Task: estimate the DFT-PBEsol result for PbMgS₂ in P3m1.
Answer: atomic volume 21.5 Å^3/atom

Q: What does DFT-PBE give for wurtzite gallium arsenide (under biaxial strain of -1.5% in the (0001) plane)?
A: The atomic volume is 23.1 Å^3/atom.
Measurements on unstrained GaAs (F-43m) find a volume of 22.59 Å³/atom (diffraction).